With MS2, we obtain for trigonal Y-Ga-Al compound YGa3Al2 in P-3m1 an energy of formation of -0.37 eV/atom.

Calculations on triclinic silver zinc iodide AgZn2I5 in P1 with r2SCAN yield a lowest optical phonon at the zone centre (negative if imaginary) of 17.21 cm⁻¹, a mean electronic relative permittivity of 4.135 and a long-wavelength refractive index (mean over directions) of 2.034.

Calculations on tetragonal Ti-Rh-Cu compound TiRhCu2 in P4/mmm with PET-MAD-S 1.6 (machine-learned potential) yield an energy of formation of -0.35 eV/atom.

With LDA, we obtain for rhombohedral strontium lead chloride SrPbCl4 in R-3m (1 + 1 superlattice) (remark: doubtful) a hole mass (harmonic mean over directions) of 1.017 m_e.

Calculations on rhombohedral strontium telluride Sr4Te3 in R-3m with r²SCAN+rVV10 yield an energy of formation of -1.70 eV/atom.

Calculations on cubic francium molybdenum copper iodide Fr2MoCuI6 in Fm-3m (at 0.5 GPa) with r2SCAN (remark: not the ground state) yield a volume of 37.7 Å³/atom.

Measurements on Ca2Sb2O7 (Fd-3m) find a volume of 12.27 Å³/atom (diffraction). Calculations on Ca2Sb2O7 in P-1 with PBEsol yield a volume of 14.8 Å³/atom.

In experiments on Mg3N2 (anti-bixbyite, Ia-3), the band gap is 2.8 eV. With HSE06, we obtain for Mg3N2 in R-3c a calculated band gap of 2.29 eV.

With r2SCAN, we obtain for Si3Se4 in Pbam (+1.6% uniaxial strain along [010]) a volume of 22.9 Å³/atom.

With r2SCAN, we obtain for rhombohedral SbAsP6 in R3 (remark: without LO-TO splitting) a top optical phonon of 415 cm-1.

With HSE06, we obtain for Cu2PbTe3 in Cm a density of states within about 0.4 eV of the Fermi level of 0.191 states/eV per atom and a highest zone-centre vibration of the computed cell of 163.2 cm⁻¹.

With r2SCAN, we obtain for cubic Ru-Al compound Ru7Al in Fm-3m (remark: without LO-TO splitting) a top optical phonon of 315 cm-1.

With PBEsol, we obtain for tetragonal Cu2ScYO2Te2 in P4mm a lowest optical phonon at the zone centre (negative if imaginary) of 54.57 cm⁻¹.

With HSE06, we obtain for CsInSe in C2/m a calculated band gap of 1.47 eV.

With r2SCAN, we obtain for cubic lithium scandium nickel silicide LiScNiSi in F-43m (remark: without LO-TO splitting) a top optical phonon of 456 cm-1.

With r2SCAN, we obtain for HfMnGa in I4mm an energy of formation of -0.11 eV/atom.

Calculations on hexagonal zirconium ruthenium aluminum carbide Zr4RuAlC2 in P-6m2 with HSE06 yield a calculated band gap of 0.00 eV.

Calculations on tetragonal In4N2PAs in I-4 (+3% biaxial strain in the (001) plane, other dimensions held) with optB88-vdW yield an energy relative to the unstrained cell of 18.95 meV/atom and a mean in-plane stress, positive in tension of 4.612 GPa.

In the lab, LaMg (ζ) shows a formation enthalpy of -18 kJ/mol, or -0.0933 eV/atom. Calculations on LaMg in Imma with PET-MAD-S 1.6 (machine-learned potential) yield an energy of formation of -0.07 eV/atom.

With r²SCAN+D3(BJ)-ATM, we obtain for tetragonal indium gallium aluminum phosphide In2GaAl2P5 in I-4m2 (remark: doubtful: it includes the strain energy of another functional's geometry) an energy of formation of -0.52 eV/atom.

As measured, unstrained MgTe (β, wurtzite, P63mc) has a static permittivity of 6.1. Calculations on NiAs-type MgTe in P63/mmc (+1.5% biaxial strain in the (11-20) plane) with r2SCAN yield a static permittivity of 20.2.

With PBEsol, we obtain for B2 AlRh in Pm-3m (-3% biaxial strain in the (110) plane) a volume of 12.6 Å³/atom.

Calculations on Pt3Ag2 in P-3m1 with r2SCAN yield a volume of 15.9 Å³/atom.

With PBEsol, we obtain for tetragonal strontium zinc phosphide SrZn2P in I-4m2 an elastic Debye temperature of 265.4 K.

With r²SCAN+D3(BJ), we obtain for monoclinic In4TeSeS2 in Cm a hole mass (harmonic mean over directions) of 0.283 m_e and a highest zone-centre vibration of the computed cell of 291.9 cm⁻¹.

With HSE06, we obtain for cubic Y-Sc-Ir-Zn compound YScIrZn in F-43m an energy of formation of -0.71 eV/atom.

Calculations on monoclinic barium rhenium hydride Ba2ReH7 in Cm with PBEsol (remark: without LO-TO splitting) yield a top optical phonon of 2001 cm-1.

Calculations on orthorhombic indium gallium arsenide InGa3As4 in Pmm2 (+1% biaxial strain in the (010) plane) with PET-OMAD-S (machine-learned potential) yield a lowest optical phonon at the zone centre (negative if imaginary) of 51.20 cm⁻¹.

As measured, unstrained MoNiO4 (C2/m) has an ordered moment of 1.45 μB (for Ni, 1.5 K, neutron powder diffraction). Calculations on wolframite-type MoNiO4 in P2/c (-3% biaxial strain in the (001) plane) with r2SCAN (remark: not the ground state) yield a largest spin moment on one atom of 1.617 μB, an energy relative to the unstrained cell of 17.79 meV/atom and a mean in-plane stress, positive in tension of -9.380 GPa.

With LDA, we obtain for orthorhombic calcium oxide CaO2 in Immm (remark: without LO-TO splitting) a top optical phonon of 933 cm-1.

With GFN1-xTB (tight binding), we obtain for orthorhombic SnGe2Si2 in Imm2 a volume of 24.7 Å³/atom.

Calculations on rhombohedral ZnSb2S in R3m with PET-MAD-S 1.6+D3(BJ) (machine-learned potential) yield a volume of 26.9 Å³/atom.